With LDA, we obtain for FeCo<sub>2</sub>PtN (P4/mmm, No. 123) a calculated bandgap energy of 0.00 eV. Calculations on CaPb<sub>2</sub>Hf<sub>3</sub>O<sub>9</sub> (Cmmm, No. 65) (pressure: 3 GPa) with evGW@r²SCAN yield a calculated minimum direct band gap of 4.253 eV. Calculations on AlB<sub>4</sub>Sb<sub>3</sub>As<sub>2</sub> (R3m, No. 160) with r²SCAN-L yield a calculated bandgap energy of 0.00 eV. Calculations on Co<sub>4</sub>Ni<sub>4</sub>N (I4/mmm, No. 139) (+3.6% axial strain in the [001] direction) with PBEsol+SOC yield a calculated bandgap energy of 0.00 eV. With HSEsol, we obtain for HfGeO<sub>4</sub> (P2<sub>1</sub>/c, No. 14) a calculated minimum direct band gap of 4.350 eV. With LDA, we obtain for NiCuO<sub>6</sub> (R-3, No. 148) (with the lattice vectors of NiCuF<sub>6</sub>) a density of states N(E) averaged over approximately E<sub>F</sub> ± 0.2 eV of 1.264 states/eV per atom. With HSE06, we obtain for LiYRhSb (F-43m, No. 216) (remark: without LO-TO splitting) a top zone-centre optical mode of 342 cm-1. With PBEsol, we obtain for CoPt4 (I4/mmm) (spins alternating (110) planes) a density of 19.70 g cm⁻³ and a ⟨d<sub>NN</sub>⟩ of 2.640 Å. Calculations on Mn<sub>4</sub>Ir<sub>3</sub>PtSn<sub>4</sub> (P-43m, No. 215) (parallel (FM) spin order) with PBEsol yield a maximum local spin moment of 3.410 μ_B, a density of states N(E) averaged over approximately E<sub>F</sub> ± 0.4 eV of 0.813 states/eV per atom and a spin polarization near the Fermi level of -26.89 %. With vdW-DF-cx, we obtain for LiFeF<sub>6</sub> (R-3, No. 148) (remark: doubtful: it includes the strain energy of another functional's geometry) an E<sub>f</sub> of -2.21 eV atom⁻¹. Calculations on YbMnIn<sub>5</sub> (P4/mmm, No. 123) with r2SCAN (remark: 4f moments left out) yield a maximum local spin moment of 3.736 μ_B. Calculations on Pt3CoCu6Al2 (Cm) with HSE06 yield an E<sub>f</sub> of -0.44 eV atom⁻¹. Calculations on FeSeO (P2<sub>1</sub>/c, No. 14) (pressure: 15 GPa) with PBEsol+DMFT yield a maximum instantaneous local moment of a d shell of 1.323 μ_B. With SCAN, we obtain for BaHfSe<sub>3</sub> (Amm2, No. 38) an absorption edge at α = 10 μm⁻¹ of 1.708 eV, an optical reflectance for 589 nm light of 33.97 %, a n(589 nm) of 3.552, an extinction coefficient κ (λ = 589 nm) of 0.892, a n(193 nm) of 2.277 and an extinction coefficient κ (λ = 193 nm) of 1.616. With MACE-MPA-0 (machine-learned potential), we obtain for Ag<sub>7</sub>Cu (P4/mmm, No. 123) an E<sub>f</sub> of 0.03 eV atom⁻¹. Calculations on Pd5Ag2As (I4/mmm) (-1.5% biaxial strain in the (110) plane) with r2SCAN yield a lattice parameter a of 4.237 Å, a cell parameter along the c axis of 13.91 Å, a density of 10.96 g cm⁻³, a ⟨d<sub>NN</sub>⟩ of 2.695 Å, a shortest bond length from As to its first coordination sphere of 2.655 Å and a maximum first-shell As–neighbour separation r<sub>max</sub> of 3.059 Å. With DD-RSH-CAM, we obtain for Cs3RhF6 (Fm-3m) a calculated bandgap energy of 9.01 eV. With r2SCAN, we obtain for a sheet of HfS2 an average in-plane Young's modulus Y<sub>2D</sub> of 86.50 N/m. With PBEsol, we obtain for MgCdMn<sub>2</sub>Te<sub>4</sub> (R3m, No. 160) (remark: not the ground state) a B<sub>0</sub> of 40 GPa. Experimentally, unstrained Ag2Mo2O7 (P-1) has a volume of 13.37 Å³/atom (diffraction). Calculations on Ag2Mo2O7 (P-1) (+1% biaxial strain in the (100) plane) with HSE06 yield a V/N of 14.6 Å³ per atom. Experimentally, Rb2SnCl6 (Fm-3m) has an optical gap of 4.42 eV (powder, diffuse reflectance). Calculations on vacancy-ordered double perovskite Rb<sub>2</sub>SnCl<sub>6</sub> (Fm-3m, No. 225) with HSE06@PBE yield a calculated minimum direct band gap of 3.866 eV. With WC, we obtain for ScV<sub>2</sub>Ga<sub>4</sub> (I4/mmm, No. 139) a density of states N(E) averaged over approximately E<sub>F</sub> ± 0.2 eV of 0.533 states/eV per atom. Calculations on Mg<sub>3</sub>Sn<sub>3</sub>Se<sub>2</sub>Te<sub>4</sub> (C2/m, No. 12) (+2% axial strain in the [001] direction) with SOGGA11 yield a V/N of 27.0 Å³ per atom. Calculations on HfMnPtRh (F-43m, No. 216) with RPA@PBEsol (remark: doubtful: it includes the strain energy of another functional's geometry) yield an E<sub>f</sub> of -0.76 eV atom⁻¹.